Ba2TaMoO6 [No. 123] | DFT-r2SCAN | formation energy: -2.96 eV per atom
TiVC2 [No. 59] | phonons alone in r²SCAN, at 300 K | mean free path of electrons at 300 K in r2SCAN: 3.0 nm
AlSi4C4N [Cmc21] | DFT-r2SCAN | shear modulus: 184 GPa | Young's modulus: 434 GPa
LiBF4 [No. 63] | r²SCAN+rVV10 (remark: without LO-TO splitting) | highest zone-center phonon frequency: 1176 cm⁻¹
Ti4Ag9C3 [R-3m] | DFT-r2SCAN | plasma energy in r2SCAN: 4.56 eV | resistivity at 300 K of a square wire 8 nm wide in r2SCAN: 15.2 μΩ cm | phonon-limited resistivity at 77 K by Ziman's formula in r2SCAN: 1.64 μΩ cm | Drude lifetime of the electrons at 300 K in r2SCAN: 21.3 fs | rise of the phonon-limited resistivity with temperature at 300 K in r2SCAN: 0.388 % per K | ratio of the highest to the lowest resistivity by direction: 17.84
TiCl2 [No. 164] | DFT-r2SCAN | root-mean-square Fermi velocity: 3.57 10⁵ m/s | plasma frequency along a: 4.32 eV | plasma frequency along b: 4.32 eV | plasma frequency along c: 0.87 eV
Zr2TlC [R-3m], spin-orbit: if heavy | the Boltzmann equation for a metal (on r²SCAN's electron-phonon coupling, with PBEsol's spin-orbit correction) | phonon-limited resistivity at 300 K: 16.67 μΩ cm | phonon-limited resistivity at 300 K along the best direction in r2SCAN, with any correction for spin-orbit coupling: 12.57 μΩ cm | ratio of the highest to the lowest resistivity by direction in r2SCAN, with any correction for spin-orbit coupling: 3.83 | mean free path of electrons at 300 K in r2SCAN, with any correction for spin-orbit coupling: 11.8 nm | Drude lifetime of the electrons at 300 K in r2SCAN, with any correction for spin-orbit coupling: 18.0 fs | resistivity at 300 K of a square wire 8 nm wide in r2SCAN, with any correction for spin-orbit coupling: 23.9 μΩ cm
(SF3)(BF4) [No. 36] | r²SCAN+rVV10 | volume: 14.7 Å³ per atom [experiment: (SF3)(BF4) (Pnma): volume 13.77 Å³/atom (diffraction)]
BONH2 [No. 11], (012) slab | r²SCAN+rVV10 | surface energy: 0.06 J/m²
LiAlSiS4 [No. 112] | r²SCAN+rVV10 | density: 1.76 g/cm³ | energy above competing phases: 108 meV/atom | cohesive energy: 4.27 eV/atom
Sr4Ni3H12 [No. 229] | DFT-r2SCAN | formation energy: -0.51 eV per atom
BeZn3Al4Sb4Te4 [R3m] | r²SCAN+rVV10 | net magnetic moment: 0.00 μB per atom